{"formula": "intermetallic CaRuIrGa2", "sg": "No. 129", "xc": "DFT (r2SCAN)", "average volume per atom [Å^3/atom]": 18}
{"formula": "Ba2InAl", "sg": "Amm2", "xc": "DFT (r2SCAN)", "average volume per atom [Å^3/atom]": 39}
{"formula": "Tutton's salt Cs2Fe(SO4)2·6H2O", "xc": "r2SCAN+U", "average volume per atom [Å^3/atom]": 12, "experiment": "volume = 11.87 Å³/atom (293 K, diffraction)"}
{"formula": "C18H17N3O", "sg": "P21/m", "xc": "r2SCAN+rVV10", "average volume per atom [Å^3/atom]": 9}
{"formula": "intermetallic SrRhPdGa2", "sg": "No. 119", "xc": "DFT (r2SCAN)", "average volume per atom [Å^3/atom]": 20}
{"formula": "intermetallic ZnGaSn2", "sg": "No. 123", "xc": "DFT (r2SCAN)", "average volume per atom [Å^3/atom]": 22}
{"formula": "intermetallic Ta2MnPd8", "sg": "No. 12", "xc": "DFT (r2SCAN)", "average volume per atom [Å^3/atom]": 15}
{"formula": "YCm5N6", "sg": "No. 12", "xc": "DFT (r2SCAN)", "average volume per atom [Å^3/atom]": 16}
{"formula": "K3N2Na3O8", "sg": "No. 60", "xc": "DFT (r2SCAN)", "average volume per atom [Å^3/atom]": 13}
{"formula": "intermetallic NbIr2Zn", "sg": "No. 139", "xc": "DFT (r2SCAN)", "average volume per atom [Å^3/atom]": 15}
{"formula": "Ca3MnFe2O8", "sg": "P21", "xc": "r2SCAN+U", "average volume per atom [Å^3/atom]": 12}
{"formula": "RbSrRhO3", "sg": "C2/m", "xc": "DFT (r2SCAN)", "average volume per atom [Å^3/atom]": 17}
{"formula": "indium titanium telluride (InTi3Te6)", "sg": "No. 11", "xc": "r2SCAN+rVV10", "average volume per atom [Å^3/atom]": 27}
{"formula": "yttrium rhodium antimonide (YRh2Sb)", "sg": "No. 11", "xc": "DFT (r2SCAN)", "average volume per atom [Å^3/atom]": 19}
{"formula": "intermetallic Y3Mg2In", "sg": "No. 164", "xc": "DFT (r2SCAN)", "average volume per atom [Å^3/atom]": 27}
{"formula": "Ba8Au3", "sg": "R-3", "xc": "DFT (r2SCAN)", "average volume per atom [Å^3/atom]": 49}
{"formula": "calcium magnesium manganese oxide (CaMg30MnO32)", "sg": "No. 123", "xc": "r2SCAN+U", "average volume per atom [Å^3/atom]": 10}
{"formula": "barium gallium aluminum silicide (BaGa2AlSi)", "sg": "No. 44", "xc": "DFT (r2SCAN)", "average volume per atom [Å^3/atom]": 22}
{"formula": "dihydroxyaluminum sodium carbonate", "sg": "No. 74", "xc": "DFT (r2SCAN)", "average volume per atom [Å^3/atom]": 10, "experiment": "volume = 9.84 Å³/atom (diffraction)"}
{"formula": "β-antimony tetroxide", "sg": "No. 15", "xc": "DFT (r2SCAN)", "average volume per atom [Å^3/atom]": 13, "experiment": "volume = 12.66 Å³/atom (diffraction)"}
{"formula": "Sr4La2Bi3O2", "sg": "I4/mmm", "xc": "r2SCAN+rVV10", "average volume per atom [Å^3/atom]": 30}
{"formula": "Sn3GeS4", "sg": "Pm", "xc": "r2SCAN+rVV10", "average volume per atom [Å^3/atom]": 24}
{"formula": "intermetallic VNi4Pt", "sg": "No. 11", "xc": "DFT (r2SCAN)", "average volume per atom [Å^3/atom]": 12}
{"formula": "lanthanum gold silicide (LaAu5Si2)", "sg": "No. 71", "xc": "DFT (r2SCAN)", "average volume per atom [Å^3/atom]": 19}
{"formula": "C16H19N2Sb", "sg": "P-1", "xc": "r2SCAN+rVV10", "average volume per atom [Å^3/atom]": 9}
{"formula": "calcium iron phosphide (CaFeP)", "sg": "No. 129", "xc": "r2SCAN+rVV10", "average volume per atom [Å^3/atom]": 18}
{"formula": "BrCl3CsRe", "sg": "No. 40", "xc": "r2SCAN+rVV10", "average volume per atom [Å^3/atom]": 30}
{"formula": "silver copper palladium oxide (Ag4CuPd3O8)", "sg": "No. 12", "xc": "r2SCAN+U", "average volume per atom [Å^3/atom]": 13}
{"formula": "CaZr4S8", "sg": "C2/m", "xc": "DFT (r2SCAN)", "average volume per atom [Å^3/atom]": 24}
{"formula": "strontium palladium arsenide (Sr2PdAs3)", "sg": "No. 69", "xc": "r2SCAN+rVV10", "average volume per atom [Å^3/atom]": 24}
{"formula": "palladium platinum antimonide (Pd5Pt6Sb)", "sg": "No. 71", "xc": "DFT (r2SCAN)", "average volume per atom [Å^3/atom]": 15}
{"formula": "intermetallic Hf8FeCo2", "sg": "No. 12", "xc": "DFT (r2SCAN)", "average volume per atom [Å^3/atom]": 19}